Calculated properties

With PBEsol, we obtain for tetragonal RhSn2 in I4/mcm (biaxially strained by +1% in the (110) plane) a cell volume per atom of 19.6 Å3/atom. In the lab, unstrained RhSn2 (I4/mcm) shows a volume of 19.25 Å³/atom (diffraction). Calculations on zinc-blende GaSb in F-43m with PBEsol yield a cell volume per atom of 28.5 Å3/atom.